DFT results

Al2SbBr in Cm was studied in PET-OMAD-S+D3(BJ) (machine-learned potential), where its volume equals 25 Å³ per atom.

Within DFT-LDA, trigonal AuCu₂ in P3̄m1 (uniaxially strained by -3% along [0001]) is found to have a volume of 13 Å³ per atom.

Within r²SCAN, trigonal BiMg₃Sb in P3m1 (+0.8% (0001) biaxial strain) is found to have a volume of 27 Å³ per atom.

trigonal H₂NiO₂ in P3̄m1 (initial space group C2/m) was studied in r2SCAN+rVV10, where its volume equals 7 Å³ per atom. Experiment gives it a volume of 7.80 Å³/atom (293 K, diffraction).

Within PBE+D3(BJ), TaMoS4 in P-6m2 (+1% biaxial strain in the (0001) plane) is found to have a volume of 18 Å³ per atom.

Within GGA-PBEsol, trigonal MoN₂Zr in P3̄m1 (+0.5% (0001) biaxial strain) is found to have a volume of 11 Å³ per atom.

trigonal CoPtRuSi₆ in P3m1 was studied in PET-OMat-S (machine-learned potential), where its volume equals 15 Å³ per atom.

Within DFT-LDA, cubic AlNi₂Ru in Fm3̄m is found to have a volume of 12 Å³ per atom.

Within GGA-PBE, TaNb3S8 in P2/m (+0.75% biaxial strain in the (001) plane) is found to have a volume of 20 Å³ per atom.

rutile GeO₂ in P4₂/mnm (uniaxially strained by +1% along [100]) was studied in MACE-MPA-0 (machine-learned potential), where its volume equals 10 Å³ per atom. Measurements on unstrained GeO2 (P42/mnm) find a volume of 9.20 Å³/atom (diffraction).

Within PET-MAD-S 1.6 (machine-learned potential), Ga2TeSe in P42/mcm is found to have a volume of 27 Å³ per atom.

Within LAK, tetragonal Al₂AsSb in P4̄m2 (+3% (001) biaxial strain) is found to have a volume of 28 Å³ per atom.

Within GFN1-xTB (tight binding), cubic As₃Ga₄N in P4̄3m is found to have a volume of 21 Å³ per atom.

Within PET-MAD-S 1.6 (machine-learned potential), monoclinic GeO₄Sn in P2/c (+1% (001) biaxial strain) is found to have a volume of 11 Å³ per atom.

tetragonal Al₃CoNiRu in P4mm was studied in GGA-PBE, where its volume equals 12 Å³ per atom.

Within SevenNet-0 (machine-learned potential), PbCdTe2 in I4/mcm is found to have a volume of 32 Å³ per atom.

Within SevenNet-l3i5 (machine-learned potential), rhombohedral Ge₃Sn in R3m (uniaxially strained by +1.5% along [112̄0]) is found to have a volume of 26 Å³ per atom.

Within GGA-PBEsol, trigonal C₃MoTaV in P3m1 is found to have a volume of 10 Å³ per atom.

Within MACE-MPA-0 (machine-learned potential), tetragonal GeO₂Zn in P4/nmm is found to have a volume of 15 Å³ per atom.

trigonal HgTe₂Zn in P3m1 was studied in Stillinger-Weber (force field), where its volume equals 31 Å³ per atom.

Within MACE-MPA-0 (machine-learned potential), orthorhombic AlNb₂Ni in Pmm2 (at a pressure of 8 GPa) is found to have a volume of 15 Å³ per atom.

Within CHGNet 0.3.0 (machine-learned potential), cubic CoFeNbSi in F4̄3m (uniaxially strained by -1.5% along [110]) is found to have a volume of 13 Å³ per atom.

Ca2CuO2Cl2 in I4/mmm was studied in PBE+D3(BJ), where its volume equals 16 Å³ per atom. In the lab, it shows a volume of 15.99 Å³/atom (diffraction).

Within PET-OMat-S (machine-learned potential), cubic FeIn₂S₄ in Fd3̄m is found to have a volume of 22 Å³ per atom.

cubic Ca₃O₄Ta in Pm3̄m was studied in GGA-PBEsol, where its volume equals 12 Å³ per atom.

trigonal AsIn₃P₂ in P3m1 was studied in DFT-LDA, where its volume equals 26 Å³ per atom.

trigonal BiCoCuSn in P3m1 was studied in GGA-PBEsol, where its volume equals 18 Å³ per atom.

tetragonal Ag₂Al₂CuIr in P4̄m2 (at a pressure of 4 GPa) was studied in GGA-PBEsol, where its volume equals 17 Å³ per atom.

Within DFT-LDA, 3R-MoS₂ in R3m (+0.75% (0001) biaxial strain) is found to have a volume of 17 Å³ per atom. When unstrained MoS2 (R3m) is measured, the volume is 17.68 Å³/atom (diffraction).

hexagonal B₂CrNi₂Ti in P6̄2m was studied in GGA-PBE, where its volume equals 10 Å³ per atom.

Within GGA-PBE, tetragonal HfNbO₈TiZr in I4̄ (+3.6% (001) biaxial strain) is found to have a volume of 12 Å³ per atom.

Hf2PtNiSi2 in P21/m was studied in GGA-PBE, where its volume equals 15 Å³ per atom.